Within evGW0@r2SCAN, BaInGaO4 in No. 74 is found to have a calculated bandgap of 3.00 eV.

Within PBEsol+DMFT, ZrCo2Ge3 in No. 139 (biaxial ε∥ = -3%, (001) plane) is found to have a calculated bandgap of 0.00 eV.

CuZn4O5 in No. 71 was studied in GGA-PBEsol, where its calculated bandgap equals 0.00 eV.

Au2CdGeS4 in No. 31 was studied in HSEsol, where its calculated bandgap equals 1.94 eV.

Within r²SCAN, TaMoIr2Co4 in No. 65 ([001] axis strained uniaxially by -1.5%) is found to have a calculated bandgap of 0.00 eV.

rhombohedral LaAlO3 in No. 167 (sheared by +4.5% between the [0001] and [11-20] axes) was studied in HSE12s, where its calculated bandgap equals 5.03 eV. In experiments on unstrained LaAlO3 (perovskite, R-3c), the band gap is 5.6 eV.

Within HSE06+D3, Li2TeCl6 in No. 162 ([1-100] axis strained uniaxially by +1.5%) is found to have a calculated bandgap of 3.55 eV.

Ni4AgSn2Sb in No. 139 (at the lattice parameters of Ni4InSn2Sb) was studied in HSE, where its calculated bandgap equals 0.00 eV.

Within r2SCAN+D3(BJ), Ta2SiSeTe in No. 156 ([1-100] axis strained uniaxially by +1%) is found to have a calculated bandgap of 0.00 eV.

Zr6Co4AgAu in No. 139 was studied in GGA-PBEsol, where its calculated bandgap equals 0.00 eV.

Within RS-DDH, Ca2AuO2Cl in R-3m (-2% biaxial strain in the (0001) plane) is found to have a calculated bandgap of 4.62 eV.

Within HSE, BeZn5Se2Te4 in No. 156 is found to have a calculated bandgap of 1.68 eV.

ordered Ge0.5Si0.5O2 in No. 65 (at the lattice parameters of SnSiO4) was studied in B1WC, where its calculated bandgap equals 2.93 eV.

Within r2SCAN-L, Ba3P2O2Se6 in No. 164 (at the lattice parameters of Ba3P2O2S6) is found to have a calculated bandgap of 1.02 eV.

Within DD-r2SCANH, Cs2CeBr6 in P-3m1 is found to have a calculated bandgap of 3.93 eV.

Within HSE, Nb5Ge3 in I4/mcm (-0.5% biaxial strain in the (100) plane) is found to have a calculated bandgap of 0.00 eV. Measurements on unstrained Nb5Ge3 (I4/mcm) find a band gap of 0 eV (a metal, no gap).

La2Si2O7 in No. 12 was studied in HISS+SOC, where its calculated bandgap equals 7.05 eV.

W2VSnS8 in No. 44 (biaxial ε∥ = -2.25%, (010) plane) was studied in HSE12s, where its calculated bandgap equals 0.00 eV.

Mn2S3 in No. 167 (biaxial ε∥ = -0.5%, (0001) plane) was studied in HSE, where its calculated bandgap equals 0.00 eV.

fcc Ir in Fm-3m (+3% biaxial strain in the (110) plane, other dimensions held) was studied in HSE, where its calculated bandgap equals 0.00 eV. In experiments on unstrained Ir (Fm-3m), the band gap is 0 eV (a metal, no gap).

VWZr2C4 in R-3m was studied in N12, where its calculated bandgap equals 0.00 eV.

Within HSE, HgAlN3O6 in No. 146 is found to have a calculated bandgap of 4.20 eV.

Within r²SCAN, Cu2GaAsSe4 in No. 82 is found to have a calculated bandgap of 0.64 eV.

Within HSE, Ca3Ti2O7 in No. 44 is found to have a calculated bandgap of 3.88 eV. As measured, Ca3Ti2O7 (Cmc21) has a band gap of 3.94 eV (single crystal, 300 K, optical absorption).